Calculated properties

[hybrid DFT (HSE06)] SnO (space group P2_13): calculated band gap = 2.92 eV [experimental value: SnO (P4/nmm): band gap 0.7 eV]